Computed values

SevenNet-l3i5 (machine-learned potential) run on ScIn2GaN4 (R-3m, no. 166) finished: ΔEf = -0.30 eV per atom
WC run on WVO4 (Pnc2, no. 30) (remark: doubtful: it includes the strain energy of another functional's geometry) finished: ΔEf = -2.15 eV per atom
MACE-MPA-0 (machine-learned potential) run on Li2Al2P2IBr (P3m1, no. 156), 1/1 SL finished: ΔEf = -0.26 eV per atom
SevenNet-l3i5 (machine-learned potential) run on HfSiO4 (Cmmm, no. 65) finished: ΔEf = -2.92 eV per atom; vs observed: HfSiO4 (I41/amd): formation enthalpy -2050 kJ/mol (powder, 298 K, drop solution calorimetry)
SevenNet-0 (machine-learned potential) run on Hf2TiSnC2O2 (Pm, no. 6), 1/1 SL finished: ΔEf = -1.43 eV per atom
PET-OMat-S (machine-learned potential) run on CdZnTe2 (I-42d) finished: ΔEf = -0.47 eV per atom
PET-MAD-S 1.6 (machine-learned potential) run on beta-Mg2Si finished: ΔEf = -0.21 eV per atom; vs observed: formation enthalpy -0.2197 eV/atom (cubic)
GGA-PBEsol run on MoWGe2Si2 (Aem2, no. 39), 2/2 SL finished: ΔEf = -0.30 eV per atom